DFT results

Crystal & Space group & System & Method & Remark & Result & experiment \\
\hline
face-centered cubic lead(111)/cubic potassium hexachloroplatinate (111) interface & - & - & r2SCAN+rVV10 with HSE06 band edges & this method failed a lab check: a barrier's change between two metals on one substrate & electron injection barrier 0.458 eV; hole injection barrier 2.47 eV & - \\
In0.0625Ga0.9375P0.1875Sb0.8125/CdSe on Cd0.75Mg0.25Se(110) & - & - & HSE06 + spin-orbit coupling & - & ΔE$_v$ (In$_{0.0625}$Ga$_{0.9375}$P$_{0.1875}$Sb$_{0.8125}$ relative to CdSe) 1.35 eV; calculated energy gap of In$_{0.0625}$Ga$_{0.9375}$P$_{0.1875}$Sb$_{0.8125}$ 0.471 eV; calculated energy gap of CdSe 1.38 eV & - \\
Pd$_3$B(001)/Sr$_2$Ta$_2$O$_7$(010) stack & - & - & r2SCAN+rVV10 with HSE06 band edges & this method failed a lab check: a barrier's change between two metals on one substrate & electron injection barrier 0.274 eV; hole injection barrier 4.08 eV & - \\
(011) Cr$_3$FeAs$_4$ surface & P2/m & - & DFT (r2SCAN) & - & WF 5.0 eV & - \\
EuTi$_2$Sb$_2$O & P4/mmm & - & DFT (r2SCAN) & the crystal is unstable & energy liberated by reaction with solid Al 1.09 eV per Al atom & - \\
film of Pt(100) on SiB$_3$(110), lattice match 2 & - & - & r2SCAN+rVV10 & this method failed a lab check: work of separation & ideal work of separation (W$_{sep}$) 4.19 J/m2 & - \\
CsS(010) on WSe$_2$(0001), lattice match 2 & - & - & r2SCAN+rVV10 with HSE06 band edges & - & ΔE$_v$ (CsS relative to WSe$_2$) 0.615 eV; ΔE$_c$ (CsS relative to WSe$_2$) 1.90 eV & - \\
Cmcm KCuO2(110) on P63mc ZnO(10-10) & - & - & r2SCAN+rVV10 & - & ideal work of separation (W$_{sep}$) 1.02 J/m2; shortest distance across the interface 2.12 Å; potential step due to the interface dipole -3.33 eV & - \\
film of Bi(01$\bar{1}$2) on RuGa$_2$(010), lattice match 2 & - & - & r2SCAN+rVV10 & - & shortest distance across the interface 2.84 Å; potential step due to the interface dipole -1.03 eV & - \\
Ia-3 Gd2O3(110) on I4/mcm CsN3(112) & - & - & r2SCAN+rVV10 with HSE06 band edges & 4f levels left out & ΔE$_v$ (Gd$_2$O$_3$ relative to CsN$_3$) 0.196 eV; ΔE$_c$ (Gd$_2$O$_3$ relative to CsN$_3$) 0.185 eV & - \\
PrOBr(001) on Ge(110), lattice match 4 & - & - & r2SCAN+rVV10 with HSE06 band edges & 4f levels left out & ΔE$_v$ (PrOBr relative to Ge) -3.02 eV; ΔE$_c$ (PrOBr relative to Ge) 1.69 eV & - \\
Mg2PN3 & Cmc21 & - & an optimally tuned hybrid & - & calculated VBM–CBM gap 6.0 eV & optical gap 5.0 eV (at an unstated temperature, by diffuse reflectance spectroscopy) \\
R-3m As(0001) on P42/mnm IrO2(110) & - & - & r2SCAN+rVV10 & - & ideal work of separation (W$_{sep}$) 1.18 J/m2; shortest distance across the interface 1.80 Å; contact potential across the interface -1.77 eV & - \\
Hf$_4$GaC$_2$ & P6$_3$/mmc & - & DFT (r2SCAN) & - & formation energy from the elements -0.8 eV atom⁻¹ & - \\
Mo$_3$Ga on an amorphous HfO$_2$ substrate & - & - & r2SCAN with HSE06 band edges & a learned potential made the glass; doubtful & hole injection barrier 3.88 eV & - \\
Ba$_3$Bi$_2$TeO$_9$ & P$\bar{3}$c1 & - & DFT (r2SCAN) & - & formation energy from the elements -2.1 eV atom⁻¹ & - \\
junction between In$_x$Al$_{1-x}$As (x = 0.375) and AlAs$_{1-x}$Sb$_x$ (x = 0.25) on a (001) InP substrate & - & - & HSE06 + spin-orbit coupling & - & ΔE$_c$ (AlAs$_{0.75}$Sb$_{0.25}$ relative to In$_{0.375}$Al$_{0.625}$As) 0.0288 eV; ΔE$_v$ (In$_{0.375}$Al$_{0.625}$As relative to AlAs$_{0.75}$Sb$_{0.25}$) -0.140 eV; calculated energy gap of In$_{0.375}$Al$_{0.625}$As 1.61 eV; calculated energy gap of AlAs$_{0.75}$Sb$_{0.25}$ 1.50 eV & - \\
P21/m ZrS3(001) on F-43m SiC(110) & - & - & r2SCAN+rVV10 & - & ideal work of separation (W$_{sep}$) 0.790 J/m2; shortest distance across the interface 1.85 Å; potential step due to the interface dipole 0.0344 eV & - \\
P63/mmc Pt2B(10-10) on Pnma Nb2C(100) & - & - & r2SCAN+rVV10 & - & ideal work of separation (W$_{sep}$) 3.61 J/m2; shortest distance across the interface 2.30 Å; contact potential across the interface 2.01 eV & - \\
PtTeSe/antimonene bilayer & - & - & r2SCAN+rVV10 with HSE06 band edges & - & ΔE$_c$ (PtTeSe relative to antimonene) -0.780 eV & - \\
film of NbPd$_3$(001) on Cu(100) & - & - & r2SCAN+rVV10 & - & ideal work of separation (W$_{sep}$) 3.83 J/m2; shortest distance across the interface 2.48 Å; contact potential across the interface 0.145 eV & - \\
film of Ta(110) on Ca$_2$ZnN$_2$(001), lattice match 3 & - & - & r2SCAN+rVV10 & - & shortest distance across the interface 2.04 Å; potential step due to the interface dipole 3.34 eV & - \\
ordered Hf$_{0.5}$Ti$_{0.5}$N & R$\bar{3}$m & temperature: 1600 & PET-MAD, by classical dynamics at 300 K & - & α$_L$(300 K) from MD with a universal MLIP 9.4 ppm/°C & - \\
ZnGeO$_3$(0001) on Al$_4$C$_3$(0001) & - & - & r2SCAN+rVV10 with HSE06 band edges & - & ΔE$_v$ (ZnGeO$_3$ relative to Al$_4$C$_3$) -2.83 eV; ΔE$_c$ (ZnGeO$_3$ relative to Al$_4$C$_3$) -0.513 eV & - \\